First-principles data

- Ga3GeCN3 in Pm, on the lattice of Ga3SiCN3: r2SCAN+D3(BJ)-ATM static permittivity 10
- AlAgTe2 in P3m1, #156: MACE-MPA-0+D3(BJ) (machine-learned potential) lowest optical phonon at the zone centre (negative if imaginary) 55.89 cm⁻¹
- Si3Ge2Sn in P3m1, #156, uniaxial [0001] strain of -1.6%: GFN1-xTB (tight binding) energy relative to the unstrained cell 2.331 meV/atom, uniaxial stress, positive in tension -1.890 GPa
- TaNi2 in P6/mmm: r²SCAN density 12.83 g/cm³, mean distance to the nearest neighbour 2.462 Å, lattice constant a 4.114 Å, lattice constant c 2.634 Å, mean distance from the Ta site to its 14 nearest neighbours 2.704 Å
- AgCuBa2O3 in Cm, #8: r²SCAN mean electronic relative permittivity 4.241, long-wavelength refractive index (mean over directions) 2.059
- AlCu2Ti in P4/mmm, #123: LDA volume 13 Å³/atom; vs experimental value: AlCu2Ti (Fm-3m): volume 13.66 Å³/atom (diffraction)
- CaRhSiN in P4/nmm: TPSS density of states within about 0.2 eV of the Fermi level 0.163 states/eV per atom
- GaNaGeSeS3 in P1, #1: r²SCAN calculated band gap 3.0 eV
- YBaTe2 in R-3m, #166: r²SCAN energy of formation -1.8 eV/atom
- AlMgY in P-62m, #189: PBEsol volume 23 Å³/atom
- BaSrIr2Ge6 in Amm2: r²SCAN density of states within about 0.2 eV of the Fermi level 0.366 states/eV per atom
- Zn3CuAgLa in P-6m2, #187: r²SCAN lattice constant a 5.375 Å, lattice constant c 4.330 Å, density 7.762 g/cm³, mean distance to the nearest neighbour 2.705 Å
- Cd2YLa in Fm-3m, #225: r2SCAN+SOC volume 28 Å³/atom
- HgAu2SiS3Se in Cm, #8: SevenNet-0 (machine-learned potential) (remark: doubtful: it relaxed to a cell whose proportions differ from the given one's by over 8%) lowest optical phonon at the zone centre (negative if imaginary) 17.37 cm⁻¹
- ZnCdSr in P4/nmm, #129: PET-OMat-S (machine-learned potential) (remark: doubtful: it relaxed to a cell whose proportions differ from the given one's by over 8%) bulk modulus 31 GPa
- Al8As5Sb3 in R3m, #160: PBEsol+D3(BJ) (remark: doubtful) mean electron mass 0.10 m_e